| Formula | Space group | System | observed | Theory | Result |
|---|---|---|---|---|---|
| antimony sulfide | No. 12 | - | Sb2S3 (orthorhombic, Pnma): density = 4.6 g/cm³ | PBE+D3(BJ) | cell length a 14.02 angstrom; unit cell dimension b 3.796 angstrom; c-axis length 9.000 angstrom; mass per unit volume 4.735 g/cc; mean nearest-neighbour distance 2.514 angstrom; β angle of the conventional unit cell 95.64 degrees |
| LiSbS2 | No. 15 | +0.5% biaxial strain in the (100) plane, {112} in the parent tetragonal cell | LiSbS2 (C2/c): a = 8.021, b = 7.924, c = 6.699 Å (293 K, powder X-ray diffraction, on the paper's own axes) | DFT-PBEsol | cell length a 7.589 angstrom; unit cell dimension b 7.634 angstrom; c-axis length 6.645 angstrom |
| rhombohedral CsGeBr3 | R3m | Al substituting for Ge, 1 in 7 | - | DFT-PBEsol | cell length a 7.718 angstrom; c-axis length 9.468 angstrom; average nearest-neighbor distance at the 6-coordinate dopant site 2.584 angstrom; lattice volume change on a per-atom basis -2.238 % |
| ZnCd2MgO4 | No. 156 | - | - | DFT-PBEsol | cell length a 3.388 angstrom; c-axis length 11.25 angstrom |
| NiCoGeSi | No. 4 | - | - | DFT-PBEsol | cell length a 4.512 angstrom; unit cell dimension b 4.533 angstrom; c-axis length 4.524 angstrom; mass per unit volume 7.837 g/cc; mean nearest-neighbour distance 2.341 angstrom; β angle of the conventional unit cell 90.79 degrees |
| Al2CS | No. 160 | S-site Sb, 1 out of 7 | - | DFT-PBEsol | cell length a 3.461 angstrom; c-axis length 18.40 angstrom; average nearest-neighbor distance at the 4-coordinate dopant site 2.543 angstrom; lattice volume change on a per-atom basis 3.349 % |
| Ta5Ge3 | No. 69 | - | - | DFT-PBE | cell length a 9.426 angstrom; unit cell dimension b 9.426 angstrom; c-axis length 12.10 angstrom |
| CeMg2Si2-type Pd2BaAs2 | - | - | a = 4.346, c = 5.758 Å (CeMg2Si2 type) | DFT (r2SCAN) | cell length a 4.375 angstrom; c-axis length 5.817 angstrom |
| AlGa3N2P2 | No. 156 | N-site O (next to 1 Al and 3 Ga), 1 out of 8 | - | DFT-PBEsol | cell length a 3.541 angstrom; c-axis length 11.56 angstrom; average nearest-neighbor distance at the 4-coordinate dopant site 2.140 angstrom; lattice volume change on a per-atom basis 1.464 % |
| Sn3Si5 | No. 25 | - | - | DFT (r2SCAN) | cell length a 4.107 angstrom; unit cell dimension b 4.147 angstrom; c-axis length 11.82 angstrom |
| PbMg5 | No. 189 | Mg-site In (next to 10 Mg and 2 Pb), 1 out of 30 | - | DFT-PBEsol | cell length a 5.512 angstrom; c-axis length 5.352 angstrom; average nearest-neighbor distance at the 12-coordinate dopant site 3.219 angstrom; lattice volume change on a per-atom basis 0.074 % |
| Ru2Sc | No. 194 | - | a = 5.195, c = 8.525 Å (MgZn2 type (C14)) | DFT-PBE | cell length a 5.132 angstrom; c-axis length 8.628 angstrom |
| Zr3Hf2O10 | No. 139 | O-site N (site 3 of 3), 5% N-doped | - | DFT-PBE | cell length a 3.602 angstrom; c-axis length 25.81 angstrom; average nearest-neighbor distance at the 4-coordinate dopant site 2.232 angstrom; lattice volume change on a per-atom basis 0.986 % |
| β-Ti3Au | Pm-3n | - | a = 5.089 Å (A15) | DFT (r2SCAN) | cell length a 5.087 angstrom |
| VNbS4 | P-6m2 | - | - | rVV10 | cell length a 3.298 angstrom; c-axis length 12.13 angstrom |
| Hf2ZrS2Se4 | Cm | - | - | PBE+D3(BJ) | cell length a 19.14 angstrom; unit cell dimension b 3.689 angstrom; c-axis length 5.994 angstrom; mass per unit volume 6.499 g/cc; mean nearest-neighbour distance 2.597 angstrom; β angle of the conventional unit cell 90.71 degrees |
| cubic Li3Bi | Fm-3m | Sb substituting for Bi, 1 in 8 | - | DFT (r2SCAN) | cell length a 6.681 angstrom; lattice volume change on a per-atom basis -0.886 % |
| MgCaO2 | R-3m | - | - | DFT-PBEsol | cell length a 3.184 angstrom; c-axis length 15.61 angstrom |
| SnSi6C7 | No. 160 | Si-site Ga (site 4 of 6), 16.7% Ga-doped | - | DFT-PBEsol | cell length a 3.156 angstrom; c-axis length 55.37 angstrom; average nearest-neighbor distance at the 4-coordinate dopant site 2.014 angstrom; lattice volume change on a per-atom basis 2.436 % |
| Ti3Hf4N7 | No. 166 | N-site P (site 3 of 4), 4.76% P-doped | - | DFT (r2SCAN) | cell length a 3.156 angstrom; c-axis length 53.70 angstrom; average nearest-neighbor distance at the 6-coordinate dopant site 2.414 angstrom; lattice volume change on a per-atom basis 2.716 % |
| silver copper sulfide | No. 63 | Cu-site Ni, 1 out of 8 | - | DFT-PBE | cell length a 3.877 angstrom; unit cell dimension b 6.866 angstrom; c-axis length 8.586 angstrom; average nearest-neighbor distance at the 3-coordinate dopant site 2.215 angstrom; lattice volume change on a per-atom basis -0.667 % |
| shandite-type Ni3Sn2S2 | R-3m | As substituting for Sn (8-fold site), 25% As | - | DFT-PBEsol | cell length a 5.402 angstrom; c-axis length 12.86 angstrom; average nearest-neighbor distance at the 8-coordinate dopant site 2.719 angstrom; lattice volume change on a per-atom basis -2.051 % |
| PbSnTe2 | R-3m | Tl substituting for Sn, 25% Tl | - | DFT-PBEsol | cell length a 4.496 angstrom; c-axis length 22.06 angstrom; average nearest-neighbor distance at the 6-coordinate dopant site 3.198 angstrom; lattice volume change on a per-atom basis -0.339 % |
| W2MoSi6 | Fmmm | - | - | DFT-PBEsol | cell length a 4.523 angstrom; unit cell dimension b 7.814 angstrom; c-axis length 13.57 angstrom; mass per unit volume 8.757 g/cc; mean nearest-neighbour distance 2.589 angstrom; minimum interatomic distance 2.582 angstrom |